Simulation summary

Nb5C2N3 [R-3m] (+1% biaxial strain in the (10-10) plane) was studied in DFT-PBE (remark: doubtful), where its DOS near EF (about ±0.2 eV) equals 0.410 states/eV per atom. A 2D sheet of Nb4SiTe4 was studied in DFT-PBEsol, where its ionization energy equals 4.80 eV. Hf5CN4 [R-3m] (-0.75% equibiaxial strain in (0001)) was studied in SevenNet-0 (machine-learned potential), where its cell volume per atom equals 11.8 Å^3/atom. Ag2CuAl [P4/mmm] (under an applied pressure of 16 GPa) was studied in AM05, where its cell volume per atom equals 13.5 Å^3/atom. Within PBE0@PBE, Ge8SSe5Te2 [Pm] is found to have a computed minimum direct band gap of 1.442 eV. Within DFT-PBE, titanium nitride (TiN) ((001) biaxial strain, ε∥ = +3%, ε⊥ = 0) is found to have an average distance from each atom to its closest neighbor of 2.124 Å, a minimum distance from Ti to its nearest neighbors of 2.124 Å and a longest Ti bond length in the first coordination shell of 2.187 Å. Within HSE06@PBE, AgAsNF [R3m] is found to have a computed electronic band gap of 1.75 eV. Within DFT-PBEsol, Cr2AlAs [P21] is found to have a lattice parameter a of 4.658 Å, a b of 4.715 Å, a cell parameter along the c axis of 4.751 Å, a density ρ of 6.559 g cm⁻³, an average distance from each atom to its closest neighbor of 2.374 Å and a β (conventional cell) of 92.06 deg. Within rSCAN, Ta5VN6 [P-6] is found to have a DOS near EF (about ±0.4 eV) of 0.157 states/eV per atom. Pb5Ge2Si5 [P3m1] was studied in DFT (LDA), where its cell volume per atom equals 26.1 Å^3/atom. Within DFT-PBEsol, CaCl2 [Pnnm] (on the lattice of CaBr2) (remark: without LO-TO splitting) is found to have a highest optical phonon frequency at Γ of 209 cm^-1. hafnium titanate (HfTiO4) [P21/c] (+2% axial strain along [100] at fixed cross-section) was studied in DFT-PBEsol, where its average distance from each atom to its closest neighbor equals 1.978 Å, its minimum distance from O to its nearest neighbors equals 1.953 Å and its longest O bond length in the first coordination shell equals 2.107 Å. Within DFT-PBE, wurtzite-derived zinc silicon nitride (+0.75% [100] uniaxial strain) is found to have a hole eff. mass (directional harmonic avg.) of 1.165 mₑ. manganese selenide (MnSe) [Cmc21] was studied in DFT-PBEsol, where its Hill shear modulus equals 10.95 GPa, its Hill-averaged Young's modulus equals 30.67 GPa, its highest spin magnetic moment among all atomic sites equals 3.891 μB, its Hill-averaged Poisson ratio equals 0.401, its polycrystalline longitudinal sound velocity equals 3.705 km/s and its polycrystalline transverse sound velocity equals 1.508 km/s. cubic perovskite strontium titanate (+1% equibiaxial strain in (111)) was studied in DFT-PBE (remark: without LO-TO splitting), where its highest optical phonon frequency at Γ equals 501 cm^-1. Experimentally, unstrained SrTiO3 (cubic perovskite, Pm-3m) has a highest zone-centre phonon of 544 cm⁻¹ (single crystal, 300 K, infrared ellipsometry). Within MACE-MPA-0 (machine-learned potential), Ac2ZnSn [Fm-3m] (+0.5% equibiaxial strain in (001)) is found to have a strain-induced change in total energy of 0.183 meV/atom and an avg. in-plane stress (+ = tension) of 0.181 GPa. CaGa2 [Fd-3m] was studied in DFT (r2SCAN), where its DOS near EF (about ±0.2 eV) equals 0.432 states/eV per atom. Within rev-vdW-DF2, WMo [Pmm2] (+2.4% [010] uniaxial strain) is found to have a computed electronic band gap of 0.00 eV. Within B3LYP, Zr2TiSiO8 [I-4m2] (+1% equibiaxial strain in (001)) is found to have a computed electronic band gap of 5.45 eV. Within DFT-PBEsol, Al2PAs [R3m] is found to have an enthalpy of formation of -0.50 eV/atom. Within GW (G0W0 from PBE), aluminum nitride (AlN) [F-43m] (-1.6% equibiaxial strain in (001)) is found to have a computed minimum direct band gap of 5.676 eV. Experimentally, AlN (F-43m) has a smallest direct gap of 5.93 eV (film, spectroscopic ellipsometry). Within DFT-PBEsol, NbReS2Se2 [P3m1] is found to have a DOS near EF (about ±0.2 eV) of 0.780 states/eV per atom. Hf2Ni2Sn [P4/mbm] was studied in DFT (r2SCAN), where its computed electronic band gap equals 0.00 eV. Mg2BrCl3 [P-1] was studied in PBE+D3(BJ), where its density ρ equals 2.785 g cm⁻³, its average distance from each atom to its closest neighbor equals 2.527 Å, its lattice parameter a equals 6.985 Å, its b equals 7.113 Å and its cell parameter along the c axis equals 7.328 Å.